DFT results

Formula  Space group  Case  Functional  Calculated electronic band gap [eV]  experiment
KCd₂AlSe₄  I-4  P = 2 GPa  GW (G0W0 from r²SCAN)  2.38  -
Ni₅AuSn₆  R-3  -0.75% (0001) biaxial strain  vdW-DF-cx  0.00  -
Pb₆S₃SeTe₂  C2/m  +1.8% shear deformation between [010] and [100]  HSE06  0.87  -
half-Heusler YPdSb  F-43m  -3.6% biaxial strain in the (001) plane, other dimensions held  B3LYP  0.86  -
ZrTa₂AlC₂  P6₃/mmc  -  r2SCAN  0.00  -
ScAlN₂  R3m  -1% (11-20) biaxial strain  HSE06  4.15  -
AgGaSTe  I2₁2₁2₁  constrained to the AgInSTe lattice  LC-ωPBE  5.58  -
YCuAs  P6₃/mmc  -  HISS  0.00  -
LaInSe₂  R3m  constrained to the YInSe₂ lattice  HSE06  0.82  -
BeCd₂ZnTe₄  R3m  -  HISS+SOC  1.93  -
KAlO₂  P6₃/mmc  -  r²SCAN+D3(BJ)-ATM  5.42  -
V₂ZnN  R-3m  constrained to the Ti₂ZnN lattice  HSE06  0.00  -
Mg2Si  Fm-3m  +3% biaxial strain in the (110) plane  TASK  0.64  unstrained Mg2Si (Fm-3m): band gap = 0.77 eV (extrapolated to 0 K)
Mg₂In  Pmmn  -  HSE06  0.00  Mg2In (P-62m): band gap = 0 eV (a metal, no gap)
Cd₂PbS₂Te  I-4m2  constrained to the Cd₂HgS₂Te lattice  HSE06  1.53  -
VOCl2Br  C2/m  -  GW (G0W0 from r²SCAN)  2.52  -